Computed values

1. Cu2Al (space group Fm-3m): EAM (force field) mean atomic volume 15.7 Å³/atom
2. kesterite SnZnAg2Te4, +1.5% equibiaxial strain in (001): r²SCAN+SOC mean atomic volume 32.5 Å³/atom
3. LiSn2I5 (space group C2), +1% uniaxial strain along [100]: AM05 mean atomic volume 40.2 Å³/atom
4. KCdF2Br (space group P4/mmm): PBEsol mean atomic volume 21.5 Å³/atom
5. rhombohedral Ba3WO6 (tribarium tungstate) (space group R-3): PBEsol+U mean atomic volume 18.1 Å³/atom
6. tetragonal InHfMg2 (space group P4/mmm): LDA mean atomic volume 19.9 Å³/atom
7. tetragonal PbGeP2 (space group I-42d): r2SCAN mean atomic volume 24.0 Å³/atom
8. Ga2AsSb (space group I-42d): MACE-MPA-0 (machine-learned potential) mean atomic volume 26.6 Å³/atom
9. tetragonal FePd (iron palladium) (space group I41/amd): r2SCAN mean atomic volume 13.8 Å³/atom
10. Cd3HgZn2Te3Se3 (space group Cm): optPBE-vdW mean atomic volume 31.2 Å³/atom
11. rhombohedral ordered Si0.5Ge0.5 (space group R-3m), +1.5% equibiaxial strain in (0001): PBEsol mean atomic volume 21.8 Å³/atom
12. MnGa4 (space group Im-3m): LDA mean atomic volume 16.3 Å³/atom
13. monoclinic InGa2Y3N6 (space group C2/m): r²SCAN+D3(BJ)-ATM mean atomic volume 12.8 Å³/atom
14. cubic VCsN2 (space group Fd-3m): r²SCAN+D3(BJ)-ATM+SOC mean atomic volume 17.9 Å³/atom
15. rhombohedral SnPb2Br6 (space group R-3m), under an applied pressure of 4 GPa: r²SCAN+rVV10 mean atomic volume 30.0 Å³/atom
16. hexagonal BaSi2 (barium silicide) (space group P6/mmm), -0.5% [11-20] uniaxial strain: PBEsol mean atomic volume 24.1 Å³/atom [observed: unstrained BaSi2 (P6/mmm): volume 26.87 Å³/atom (diffraction)]